{"formula": "CsAsO3", "sg": "Pbcm", "xc": "hybrid DFT (HSE06)", "theoretical band gap Eg [eV]": 5.12}
{"formula": "GeAsSe", "sg": "Pnna", "xc": "HSEsol", "theoretical band gap Eg [eV]": 2.36}
{"formula": "MnNiBe2", "sg": "Fm-3m", "xc": "DFT (r2SCAN)", "maximum atomic magnetic moment μ_max [μ_B]": 3.15, "volume magnetization μ0M [T]": 1.01, "Fermi-level spin polarization magnitude [%]": 50}
{"formula": "(NH4)2Se4", "sg": "C2", "xc": "r2SCAN+rVV10", "theoretical density [g/cm3]": 2.90, "energy above the convex hull of competing phases [meV/atom]": 2, "energy of cohesion [eV/atom]": 3.07}
{"formula": "LiS4 (dilithium octasulfide)", "sg": "C2", "xc": "DFT (r2SCAN)", "theoretical minimum direct energy gap [eV]": 2.05}
{"formula": "Heusler MgNi2Sn", "case": "compare: unasked", "xc": "DFT (PBEsol)", "V_PBEsol [Å3/atom]": 14.13, "PBEsol formation energy [eV/atom]": -0.292, "observed": "volume = 14.17 Å³/atom (diffraction)"}
{"formula": "CoCrO4 (cobalt(II) chromate)", "sg": "Cmmm", "xc": "r2SCAN+U", "V/N [Å3/atom]": 9.0, "observed": "CoCrO4 (Cmcm): volume = 11.92 Å³/atom (diffraction)"}
{"formula": "MnO (manganese monoxide)", "sg": "P3", "xc": "r2SCAN+U", "enthalpy of formation [eV/atom]": -1.91, "observed": "MnO (cubic, Fm-3m): formation enthalpy = -385 kJ/mol (298 K)"}
{"formula": "Cr2P2O7", "sg": "C2/m", "xc": "DFT (r2SCAN)", "theoretical density [g/cm3]": 3.57, "energy above the convex hull of competing phases [meV/atom]": 92, "energy of cohesion [eV/atom]": 5.30}
{"formula": "Li3Al3O2(CN2)4", "sg": "P-3m1", "xc": "DFT (r2SCAN)", "static dielectric constant": 10.6}
{"formula": "CsVF3", "sg": "R-3m", "xc": "r2SCAN+rVV10", "theoretical density [g/cm3]": 4.94, "energy of cohesion [eV/atom]": 4.79}
{"formula": "ZrNb3", "sg": "Pm-3n", "xc": "DFT (r2SCAN)", "theoretical density [g/cm3]": 7.88, "energy above the convex hull of competing phases [meV/atom]": 152, "energy of cohesion [eV/atom]": 6.09, "density of states at the Fermi level [per eV per atom]": 1.44}